ordered RuGe0.25Si0.75 (space group R3) (uniaxial strain ∥ [0001]: -1.5%) was studied in GGA-PBE, where its ⟨ε⊥⟩ equals 0.365 %.
Within PET-MAD-S 1.6 (machine-learned potential), ScSb2S4I (space group P4/mmm) is found to have a volume of 31.5 Å3/atom.
Within MACE-MPA-0 (machine-learned potential), iron manganese platinum boride (Fe2MnPtB4) (space group Pm) is found to have a lowest zone-center optical phonon frequency (negative if imaginary) of 95.62 cm⁻¹.
Within GGA-PBE, iridium indium aluminum boride (Ir4InAlB4) (space group C2/m) is found to have a density of electronic states g(E) within roughly 0.2 eV on either side of the Fermi level of 0.163 states/eV per atom.
Cd2MnZnTe4 (space group Cm) (+3% uniaxial strain along [100]) was studied in r²SCAN0, where its max. atomic spin moment ms equals 4.536 μ_B.
Within r²SCAN+rVV10, 1T-TaSe2 (-0.75% biaxial strain parallel to (0001)) is found to have a volume of 22.1 Å3/atom. When unstrained TaSe2 (P63/mmc) is measured, the volume is 21.75 Å³/atom (diffraction).
Within GGA-PBEsol, indium gallium aluminum antimonide (InGaAlSb3) (space group P3m1) (remark: doubtful) is found to have a stiffness matrix element C44 of 22.35 GPa, a Poisson's ratio (Hill) of 0.315, a calculated Vickers hardness (empirical relation) of 3.101 GPa, a longitudinal acoustic velocity (polycrystalline average) of 3.831 km/s, a transverse elastic wave velocity in the polycrystal of 1.992 km/s and an elastic Debye temperature θD of 211.6 K.
Within GGA-PBEsol, HfO2 (space group P42/nmc) (remark: doubtful: two programs disagree under PBEsol) is found to have a static k value of 81.7. In experiments on HfO2 (phase not stated), the static permittivity is 25 (298 K).
Within GGA-PBEsol, antiperovskite Sc3AlC (space group Pm-3m) is found to have a ρ of 3.237 g/cm3, a mean distance to the closest neighbouring atom of 2.419 Å, an a-axis lattice constant of 4.468 Å and a mean distance between the scandium site and the 2 closest atoms of 2.234 Å. When it is measured, a = 4.48 Å (perovskite).
zinc oxide (Zn3O4) (space group Fd-3m) was studied in PET-MAD-S 1.6 (machine-learned potential), where its bulk modulus B equals 153 GPa.
SnGe2SiO8 (space group C2) was studied in MACE-MPA-0 (machine-learned potential), where its volume equals 16.9 Å3/atom.
GeZrO4 (space group Cmmm) (uniaxial strain ∥ [010]: +1%) was studied in GW (G0W0 from LDA), where its theoretical band gap equals 3.12 eV.
scandium aluminum indium nitride (Sc2AlIn3N6) (space group P1) (-0.75% biaxial strain parallel to (010)) was studied in GGA-PBE, where its longest In bond length in the first coordination shell equals 2.219 Å and its (010) out-of-plane strain equals 0.732 %.
2H-LiNbS2 (space group P63/mmc) was studied in r²SCAN, where its volume equals 16.0 Å3/atom. As measured, it has a volume of 15.49 Å³/atom (diffraction).
rubidium gold copper oxide (Rb2AuCuO2) (space group C2/m) was studied in GGA-PBEsol, where its theoretical band gap equals 1.16 eV.
Within r²SCAN, tantalum niobium nitride (TaNb2N3) (space group Cm) (-0.8% biaxial strain parallel to (001)) is found to have an a-axis lattice constant of 7.638 Å, a lattice constant b of 2.925 Å, a length of lattice vector c of 5.889 Å, a ρ of 10.55 g/cm3, a mean distance to the closest neighbouring atom of 2.212 Å and a shortest Nb nearest-neighbour distance of 2.209 Å.
Within GGA-PBEsol, BaSrZr2O6 (space group Amm2) (-2.4% uniaxial strain along [001]) is found to have a volume of 14.2 Å3/atom.
Within GGA-PBEsol, hexagonal CdSe is found to have a ρ of 5.624 g/cm3, a mean distance to the closest neighbouring atom of 2.636 Å, an a-axis lattice constant of 4.309 Å, a length of lattice vector c of 7.030 Å and a mean distance between the selenium site and the 4 closest atoms of 2.638 Å. As measured, CdSe (P63mc) has a density of 5684 kg/m³ (hexagonal, single crystal, 298 K) and a = 6.05 Å.
Within CHGNet 0.3.0 (machine-learned potential), cobalt selenide (CoSe) (space group P63/mmc) (uniaxial strain ∥ [0001]: +1.5%) (remark: doubtful: it relaxed to a cell whose proportions differ from the given one's by over 8%) is found to have a volume of 14.3 Å3/atom. Measurements on unstrained CoSe (P63/mmc) find a volume of 15.12 Å³/atom (diffraction).
MoSTe (space group R3m) was studied in LDA (remark: doubtful: the gap is so narrow that the bands may be inverted), where its hole conductivity effective mass (directional harmonic mean) equals 0.776 m0.
Within GGA-PBE, Ga4Al3P3As4 (space group R3m) is found to have a hole conductivity effective mass (directional harmonic mean) of 0.177 m0.
ZnSbAsO (space group P4/nmm) (at p = 3 GPa) was studied in GGA-PBEsol, where its volume equals 16.1 Å3/atom.
ordered Mg0.5Zn0.5O (space group R-3m) (-1.2% biaxial strain parallel to (0001)) was studied in HSE06@PBE, where its theoretical direct gap Eg,dir equals 4.938 eV. In experiments on Mg0.5Zn0.5O (alloy, P63mc), the band gap is 4.5 eV (film).
Within r²SCAN, VTaSe4 (space group P-6m2) (no spin) (remark: doubtful) is found to have a density of electronic states g(E) within roughly 0.4 eV on either side of the Fermi level of 0.701 states/eV per atom.
ordered Si0.5Ge0.5 (space group Pmma) (-1.2% biaxial strain parallel to (100)) was studied in PW91 (remark: without LO-TO splitting), where its highest optical phonon frequency at Γ equals 471 cm⁻¹. Experiment gives Si0.5Ge0.5 (diamond-type random alloy, Fd-3m) a highest zone-centre phonon of 490 cm⁻¹ (film, 300 K, Raman scattering).
NiPdSi2 (space group P21) was studied in SCAN, where its theoretical band gap equals 0.00 eV.
Pb2AlBiO6 (space group Fm-3m) was studied in r²SCAN, where its ρ equals 9.685 g/cm3, its mean distance to the closest neighbouring atom equals 2.114 Å, its a-axis lattice constant equals 7.999 Å and its mean distance between the lead site and the 12 closest atoms equals 2.829 Å.
Within GGA-PBE, magnesium cadmium zinc oxide (MgCdZnO3) (space group P3m1) (-3% biaxial strain parallel to (0001)) is found to have an electron band mass of 0.21 m0.
CuInSe2 (space group P-4m2) (-1% biaxial strain in the (001) plane) was studied in r²SCAN, where its theoretical band gap equals 0.00 eV. As measured, unstrained CuInSe2 (phase not stated) has a band gap of 1.04 eV (bulk material).
hafnium nickel silicide (HfNiSi) (space group F-43m) was studied in PET-OMat-S (machine-learned potential), where its volume equals 16.0 Å3/atom.
Within PET-OMat-S (machine-learned potential), TiAl (space group P-6m2) (remark: without LO-TO splitting) is found to have a highest optical phonon frequency at Γ of 351 cm⁻¹.
Within GGA-PBEsol, CoPtGe2Si2 (space group R-3m) is found to have a density of electronic states g(E) within roughly 0.2 eV on either side of the Fermi level of 0.232 states/eV per atom.